Simulation summary

Within BLYP, alpha-CsCl in Pm-3m is found to have a highest phonon frequency as q → 0 including the nonanalytic term of 134 cm⁻¹ and a longitudinal-optical (LO) phonon frequency at the Brillouin zone center of 134 cm⁻¹. As measured, it has a zone-centre LO phonon of 165 cm⁻¹ (CsCl type, infrared reflectivity oscillator fit). Within rVV10, goslarite (ZnSO<sub>4</sub>·7H<sub>2</sub>O) is found to have a formation energy of -1.16 eV atom⁻¹. Experimentally, it has a formation enthalpy of -3077 kJ/mol for ZnSO4(H2O)7 (orthorhombic). Within B3LYP, TlInP<sub>2</sub>Se<sub>6</sub> in P-1 (at the r2SCAN+rVV10 geometry) (remark: it relaxed far from the starting structure) is found to have a calculated smallest direct gap of 2.68 eV. Within DFT (LDA), zinc hexathiohypodiphosphate in C2/m is found to have a formation energy of -0.45 eV atom⁻¹. Within B3LYP, Ca3Al2Si3O12 in Ia-3d is found to have a calculated smallest direct gap of 7.28 eV. Sc2Co in I4/mcm was studied in PBE0, where its formation energy equals -0.09 eV atom⁻¹. Experimentally, it has a formation enthalpy of -80.09 kJ/mol (powder, direct synthesis calorimetry). beta-gallium sesquiselenide was studied in r2SCAN+rVV10, where its average volume per atom equals 24.6 Å³ per atom. Experimentally, it has a volume of 24.56 Å³/atom (diffraction). Within DFT-PBEsol, perovskite KZnF3 in Pm-3m is found to have an isotropic shear modulus of 36.5 GPa, an orientation-averaged Young's modulus of 95.0 GPa, a Poisson's ratio of a randomly oriented polycrystal of 0.302, an elastic stiffness constant C<sub>11</sub> of 136 GPa, an elastic stiffness constant C<sub>12</sub> of 52.0 GPa and an elastic stiffness constant C<sub>13</sub> of 52.0 GPa. Measurements on it find a shear modulus of 39.2 GPa (cubic perovskite, 295 K, Hill average of measured single-crystal elastic constants, ultrasonic pulse), a Poisson's ratio of 0.289 (cubic perovskite, 295 K, Hill average of measured single-crystal elastic constants, ultrasonic pulse), a C11 of 134.5 GPa and a C12 of 52.7 GPa. Within vdW-DF-cx, 312 MAX phase Ti<sub>3</sub>GeC<sub>2</sub> is found to have a bulk modulus K of 189 GPa. In experiments on Ti3GeC2 (P63/mmc), the bulk modulus is 169 GPa (sound velocities). Within r2SCAN+rVV10, B2 rhodium aluminide in Pm-3m is found to have a formation energy of -1.15 eV atom⁻¹. Experiment gives it a formation enthalpy of -212.7 kJ/mol (powder, direct synthesis calorimetry). Bi12TiO20 in I23 was studied in DFT (r2SCAN), where its formation energy equals -1.49 eV atom⁻¹. caesium hydroxide in Cmc2<sub>1</sub> was studied in HSE06+D3, where its a-axis length equals 4.289 Å, its lattice constant b equals 11.230 Å and its c lattice constant equals 4.397 Å.